- Re4As6S3 (space group R3m), +2% strain applied along the [11-20] axis: PBEsol computed bandgap energy 0.00 eV
- cadmium mercury sulfide CdHgS2 (space group P-4m2): PET-MAD-S 1.6 (machine-learned potential) V/N 25.8 Å³/atom
- barium strontium titanium oxide Ba3SrTi2O8 (space group Amm2), at the lattice parameters of Ba3SrZr2O8: PBEsol hole conductivity effective mass (directional harmonic mean) 2.051 m_0
- CsCl-type LaHg (space group Pm-3m): PBEsol V/N 28.3 Å³/atom [measured: volume 28.85 Å³/atom (diffraction)]
- silver palladium oxide Ag2PdO2 (space group Immm): PET-OMat-S (machine-learned potential) (remark: without LO-TO splitting) maximum zone-center phonon frequency (no LO-TO splitting) 461 cm-1
- α-Ti (space group P63/mmc), +1% biaxial strain in the (0001) plane: MEAM (force field) V/N 17.8 Å³/atom [measured: unstrained Ti (P63/mmc): volume 17.64 Å³/atom (diffraction)]
- GeSiO4 (space group P2), at the lattice parameters of SnSiO4: r2SCAN static k value 5.3
- rhombohedral CsGeBr3 (space group R3m), [0001], [11-20] shear strain component = +2.25%: GW (G0W0@PBEsol) computed bandgap energy 1.08 eV
- GeF2 (space group P212121): rev-vdW-DF2 V/N 15.9 Å³/atom [measured: volume 16.73 Å³/atom (diffraction)]
- indium aluminum gallium nitride In2AlGaN4 (space group P3m1), +1.6% strain applied along the [11-20] axis: PBE computed minimum direct energy gap 0.607 eV
- ruthenium nickel germanide RuNiGe2 (space group P4/mmm), under biaxial strain of -1.5% in the (001) plane: WC electronic density of states near the Fermi level (within about 0.2 eV) 0.483 states/eV per atom
- MgSiO3 (space group Cm): MACE-MPA-0 (machine-learned potential) shear modulus (VRH average) 32.81 GPa, VRH-averaged elastic modulus E 86.71 GPa, ν_VRH 0.321, longitudinal acoustic velocity (polycrystalline average) 6.388 km/s, polycrystalline shear wave velocity 3.279 km/s, θD from elastic constants 492.8 K [measured: MgSiO3 (Pbca): Debye temperature 732 K (single crystal, from elastic constants, mean sound speed from measured single-crystal elastic constants); MgSiO3 (enstatite, Pbca): Poisson's ratio 0.22; MgSiO3 (orthorhombic): longitudinal speed of sound 8.078 km/s (single crystal, 298 K, Hill average from single-crystal elastic constants, Brillouin scattering); MgSiO3 (perovskite, Pnma): shear modulus 175 GPa (298 K), transverse speed of sound 6.57 km/s (298 K, Brillouin scattering); MgSiO3 (phase not stated): Young's modulus 90 GPa (ceramic)]
- Li2HCl (space group R-3m), +1% strain applied along the [1-100] axis: PBEsol mean transverse normal strain -0.265 %
- C15 HfNi2 (space group Fd-3m): PET-OMat-S (machine-learned potential) formation energy from the elements -0.48 eV/atom
- Zr3Ta3Ga4 (space group Amm2): PET-OMat-S (machine-learned potential) shear modulus (VRH average) 89.47 GPa, VRH-averaged elastic modulus E 220.1 GPa
- intermetallic Ag6InSn (space group P4/mmm), under biaxial strain of -1.5% in the (001) plane: PBEsol (remark: doubtful) electronic density of states near the Fermi level (within about 0.2 eV) 0.348 states/eV per atom
- intermetallic LiRhGa2 (space group Fm-3m): LDA electronic density of states near the Fermi level (within about 0.2 eV) 0.378 states/eV per atom, average Fermi velocity 8.388 10⁵ m/s, shear modulus (VRH average) 40.73 GPa, VRH-averaged elastic modulus E 110.6 GPa, elastic stiffness coefficient c11 143.9 GPa, elastic stiffness coefficient c12 122.0 GPa
- hafnium zirconium sulfide Hf2Zr3S10 (space group C2/m): SevenNet-l3i5 (machine-learned potential) shear modulus (VRH average) 37.90 GPa, VRH-averaged elastic modulus E 101.4 GPa, ν_VRH 0.337, longitudinal acoustic velocity (polycrystalline average) 5.376 km/s, polycrystalline shear wave velocity 2.663 km/s, θD from elastic constants 329.5 K
- Nb2Se5 (space group I4/mmm), at 1 GPa: RPBE electronic density of states near the Fermi level (within about 0.2 eV) 0.539 states/eV per atom
- LiBiO3 (space group R-3): PBE formation energy from the elements -1.21 eV/atom
- hafnium titanium oxide HfTi3O8 (space group C222), under biaxial strain of +3% in the (100) plane: HSEsol computed bandgap energy 3.72 eV
- intermetallic AuIn4 (space group Ccce): PBEsol+D3 computed bandgap energy 0.00 eV
- Al2O3 (space group Ia-3), on the lattice of Mn2O3: PBEsol average nearest-neighbour interatomic distance 1.956 Å, avg. NN distance at the Al site (6 neighbors) 2.019 Å
- strontium aluminum hafnium oxide SrAl2HfO6 (space group Imm2): HSE06@PBE computed bandgap energy 5.94 eV
- RbAlH4 (space group I-4m2): PBE V/N 18.0 Å³/atom
- LaAgOS (space group P3m1), at p = 1.5 GPa: PET-OMAD-S+D3(BJ) (machine-learned potential) V/N 20.3 Å³/atom [measured: LaAgOS (P4/nmm) at ambient pressure: volume 18.53 Å³/atom (diffraction)]
- ScTeCl, 2D sheet, strained +2% along both in-plane axes: PBEsol lowest zone-centre optic mode frequency (negative when imaginary) 123.9 cm-1
- intermetallic Ta3Mo (space group P2/m): PBEsol avg. NN distance at the Ta site (8 neighbors) 2.813 Å
- molybdenum rhenium sulfide MoReS4 (space group P-6m2): PBE+D3(BJ) formation energy from the elements -0.70 eV/atom
- magnesium yttrium lutetium germanide MgYLuGe2 (space group Cmmm): PBE computed bandgap energy 0.00 eV
- tantalum niobium nitride TaNbN2 (space group P-6), under biaxial strain of -0.5% in the (0001) plane: PBE V/N 11.5 Å³/atom
- W2Mo2Ge3Si5 (space group Pm): MS2 (remark: doubtful: it includes the strain energy of another functional's geometry) formation energy from the elements -0.22 eV/atom